First-principles data

HgAl₂CSi in P3m1, trigonal, pressure: 3 GPa | PW91 | V/N: 17.3 A^3/atom
Sn2VTe3S2Se in P3m1 | LDA | V/N: 24.5 A^3/atom
Cr₂TeO₆ in P4₂/mnm, tetragonal, ε_biax = +1.5% in the (001) plane | MACE-MPA-0 (machine-learned potential) (remark: not the ground state) | V/N: 11.1 A^3/atom [measured: unstrained Cr2TeO6 (P42/mnm): volume 10.35 Å³/atom (diffraction)]
stannite copper zinc germanium selenide in I4̄2m, tetragonal, ε_biax = +3% in the (001) plane | PBE+D3(BJ) | V/N: 22.4 A^3/atom [measured: unstrained Cu2ZnGeSe4 (I-42m): volume 21.73 Å³/atom (diffraction)]
NaTi₂CAs in P4mm, tetragonal, -3.6% [100] uniaxial strain | RPBE | V/N: 20.3 A^3/atom
TiSi3O8 in R-3m, -2.25% biaxial strain in the (11-20) plane | GGA-PBEsol | V/N: 18.4 A^3/atom
bcc vanadium | GGA-PBEsol | V/N: 13.0 A^3/atom [measured: volume 13.88 Å³/atom (diffraction)]
Ba₃ZrTi₂O₉ in Pmm2, orthorhombic, pressure: 8 GPa | rigid-ion Morse (force field) (remark: doubtful) | V/N: 13.0 A^3/atom
HfNbO₄ in P2₁/c, monoclinic | SevenNet-l3i5 (machine-learned potential) | V/N: 12.6 A^3/atom
Pb₂STe in Pmmn, orthorhombic | GGA-PBEsol | V/N: 29.5 A^3/atom
CdGe2SiTe5 in P3m1, -0.8% biaxial strain in the (0001) plane | rev-vdW-DF2 | V/N: 27.0 A^3/atom
Pd3PtGe2Si2 in Pm, -0.5% uniaxial strain along [100] | SevenNet-0 (machine-learned potential) | V/N: 15.9 A^3/atom